| Formula | Space group | Case | experiment | Theory | Average volume per atom [A^3/atom] |
|---|---|---|---|---|---|
| Cl3 F3 Si1 Sn1 | C2/m, monoclinic | - | - | r2SCAN+rVV10 | 23 |
| CuAl2-type iron distannide | - | -2.4% biaxial strain in the (001) plane | unstrained FeSn2 (I4/mcm): volume = 18.92 Å³/atom (295 K, diffraction) | PET-OMat-S (machine-learned potential) | 19 |
| Ag2Cu3 | R-3m | - | - | OFR2 | 14 |
| AgGaS₂ (silver thiogallate) | P3m1, trigonal | -1.5% uniaxial strain along [11-20] | unstrained AgGaS2 (I-42d): volume = 21.30 Å³/atom (diffraction) | r²SCAN | 19 |
| Ga1 Hf6 In1 N1 | P3m1, trigonal | - | - | PBEsol | 18 |
| Ag2 Pd5 S1 | I4mm, tetragonal | - | - | optB86b-vdW | 16 |
| B1 C1 Cr4 | I422, tetragonal | - | - | PBEsol | 9 |
| Mg2Zn2S3Te | R3m | - | - | r²SCAN | 23 |
| cinnabar (mercuric sulfide) | P3₂21, trigonal | - | volume = 23.55 Å³/atom (diffraction) | rev-vdW-DF2 | 24 |
| Co8 Ir1 | I4/mmm, tetragonal | at 16 GPa | - | PBEsol | 10 |
| Cu2Ga3Sn | Cmmm | - | - | HSE06 | 17 |
| Cu1 Hf1 In1 | P6̄2m, hexagonal | +1% biaxial strain in the (0001) plane | - | BLYP | 19 |